Computed values

Formula	Symmetry	Theory	Formation energy [eV per atom]	measured
Cs2BaNpF8	I-4m2	r²SCAN	-3.7	-
LiN3O4·2H2O	C2/c	r²SCAN+rVV10	-0.7	-
intermetallic ScPtZn4	P6/mmm	r²SCAN	-0.5	-
Cu2NiTi3(PO4)6	P1	r²SCAN+U	-2.4	-
MnFe3Sb2(PO4)6	P1	r²SCAN+U	-2.1	-
Hg(AsF6)Cl	C2	r²SCAN	-1.9	-
Cs2KU2Si4O14	P2/m	r²SCAN+U	-3.1	-
C13H21Cl2Ir	P-1	r²SCAN+rVV10	-0.2	-
intermetallic MnFeIr2	P4/mmm	r²SCAN	-0.3	-
silver rhenium fluoride (Ag6ReF12)	R-3	r²SCAN	-1.6	-
intermetallic Ca2ZnAl7	P4mm	r²SCAN	-0.3	-
tantalum platinum selenide (Ta2PtSe7)	C2/m	r²SCAN+rVV10	-0.7	-
C10H6Br2	Pnma	r²SCAN+rVV10	0.1	-
francium gallium germanide (FrGaGe)	P-6m2	r²SCAN	-0.2	-
Ca2Pd2P	Immm	r²SCAN	-0.9	-
Ba6Y2Al4O15	P2/c	r²SCAN	-3.3	-
ordered Hf2CoAs0.5P0.5	Pm	r²SCAN	-0.8	-
Li4PdSbO6	C2	r²SCAN	-1.7	-
Cs5Cu3I2Cl6	Cmcm	r²SCAN+rVV10	-1.6	-
ordered Mg3In0.5Ga0.5	C2/m	r²SCAN	-0.1	-
intermetallic Zr3Pd2CuZn3	P-62m	r²SCAN	-0.5	-
thallium cadmium chloride (Tl5Cd2Cl12)	C2/m	r²SCAN+rVV10	-1.2	-
As4Te3	R-3m	r²SCAN+rVV10	0.0	-
intermetallic YNiAl4	Pmma	r²SCAN	-0.5	YNiAl4 (Cmcm): formation enthalpy -327 kJ/mol (high-temperature direct synthesis calorimetry)